Task: estimate the HSE06@PBE result for SnGeSiO₆ (P2).
Answer: calculated band gap 4.81 eV

Q: What does DFT (LDA) give for In₃GaAs₃Sb (Amm2)?
A: The calculated band gap is 0.00 eV.

Q: What does r²SCAN+rVV10 give for Al₅BN₆ (P3m1) (pressure: 2.5 GPa)?
A: The calculated band gap is 4.78 eV.

Q: What does DFT-PBEsol give for Sc₂Y₂AlN₅ (R3m) (pressure: 5 GPa)?
A: The calculated band gap is 0.00 eV.

Q: What does PBE0@PBE give for HfZr2O6 (Immm)?
A: The calculated band gap is 6.10 eV.

Q: What does GW (G₀W₀@PBE) give for PbSiC₂ (P3m1) ((101̄0) biaxial strain, ε = -1%)?
A: The calculated band gap is 1.20 eV.

Q: What does PBEsol+D3(BJ) give for LaSO (Cmce) (-0.75% uniaxial strain along [100])?
A: The calculated band gap is 1.39 eV.
Experimentally, LaSO (Cmce) has an optical gap of 2.56 eV (the onset of absorption within the sulphur pairs, at an unstated temperature, by diffuse reflectance, on a powder).

Task: estimate the HSE06+D3(BJ)-ATM result for K₂AgLuCl₆ (Fm3̄m) (pressure: 1 GPa).
Answer: calculated band gap 4.97 eV

Q: What does DFT (LDA) give for W₂Se₃Te (P3̄m1)?
A: The calculated band gap is 0.66 eV.

Q: What does DFT-HSE06 give for Ge₅Si₃ (P3m1) ([0001] axis strained by -3.6%, remaining dimensions unchanged) (remark: doubtful: the step to a band edge, which was taken from another method's bands, may not hold here)?
A: The calculated band gap is 0.53 eV.

Q: What does GW (G₀W₀@PBE) give for Al2GaP2As (P3m1) (+3% biaxial strain in the (10-10) plane)?
A: The calculated band gap is 1.32 eV.

Q: What does GW (G₀W₀@PBE) give for hexagonal WO₃ (P6/mmm)?
A: The calculated band gap is 1.15 eV.
When WO3 (P6/mmm) is measured, the band gap is 2.81 eV (nanostructure, UV-vis diffuse reflectance).

Q: What does DFT (LDA) give for Ag₂CuSn (Pmm2) ([001] axis strained uniaxially by -0.5%)?
A: The calculated band gap is 0.00 eV.

Task: estimate the HSE06@PBE result for Sb₂As₂Se₃Te₃ (Pm).
Answer: calculated band gap 0.41 eV

Task: estimate the DFT-PBEsol result for Pb2SnTiO6 (Amm2) (+0.5% biaxial strain in the (001) plane).
Answer: calculated band gap 2.21 eV

Q: What does DFT-HSE06 give for Sr₂TiZrO₆ (P4/mmm)?
A: The calculated band gap is 3.86 eV.